Simulation summary

Compound & Space group & System & Method & Mean atomic volume [Å3/atom] & experiment \\
\hline
Na3Ba3P2Bi & P-62m & at 3 GPa & PBEsol & 27.6 & - \\
PtI$_2$Br & C2/c, no. 15 & -2% biaxial strain in the (001) plane & HSE06 & 34.6 & - \\
BaHTeI & P6$_3$mc, no. 186 & - & MS-B86bl & 41.6 & - \\
TiTaPt$_2$AlCu$_3$ & Pmm2, no. 25 & - & PBEsol & 14.0 & - \\
LiHf$_2$Cl$_6$ & P$\bar{3}$1m, no. 162 & at 1.5 GPa & HSE06 & 21.0 & - \\
AuInGeSe4 & I-4 & - & GAM & 29.1 & - \\
TiPtTe$_4$ & P2/m, no. 10 & - & r²SCAN+D3(BJ) & 26.8 & - \\
Y$_3$Au & Cmcm, no. 63 & - & N12 & 27.6 & - \\
Pd2As & Cmc21 & -3.6% biaxial strain in the (001) plane & PBEsol & 14.7 & unstrained Pd2As (Cmc21): volume = 14.98 Å³/atom (diffraction) \\
Co$_5$Ge$_3$ & Cmmm, no. 65 & +2.4% biaxial strain in the (010) plane & PBEsol & 11.5 & - \\
LuZrSi$_2$ & Amm2, no. 38 & - & PBEsol & 18.2 & - \\
HfMoZr$_4$N$_6$ & Pm, no. 6 & +2.4% uniaxial strain along [001] & r²SCAN & 11.8 & - \\
Hg3Zn2Se2Te3 & Imm2 & - & PBEsol & 29.4 & - \\
TaCu8 & I4/mmm & - & SevenNet-0 (machine-learned potential) & 12.5 & - \\
C7H5F2NO & P21 & at 4 GPa & rVV10 & 8.4 & C7H5F2NO (P21) at ambient pressure: volume = 10.34 Å³/atom (123 K, diffraction) \\
TiPdAl & P6$_3$/mmc, no. 194 & - & PBEsol & 14.9 & - \\
Sr2TiSnO6 & Pmm2 & - & HSE06 & 12.7 & - \\
Au$_2$AlFeO$_4$ & R$\bar{3}$m, no. 166 & - & HSE06 & 11.8 & - \\
Y$_2$OsPt$_3$Si$_4$ & P$\bar{4}$m2, no. 115 & -2.4% biaxial strain in the (001) plane & HSE06 & 16.4 & - \\
Pt$_3$Ge & I4/mcm, no. 140 & - & PBEsol & 15.0 & - \\
La$_2$AsN & P4/mmm, no. 123 & - & PBEsol & 23.8 & - \\
Ag$_2$LiSbS$_4$ & I$\bar{4}$2m, no. 121 & - & WC & 23.1 & - \\
ordered Ge$_{0.5}$Si$_{2.5}$N$_4$ & F$\bar{4}$3m, no. 216 & - & GFN1-xTB (tight binding) & 9.2 & - \\
RbAgSiBr$_6$ & P312, no. 149 & - & PBEsol+D3(BJ) & 31.4 & - \\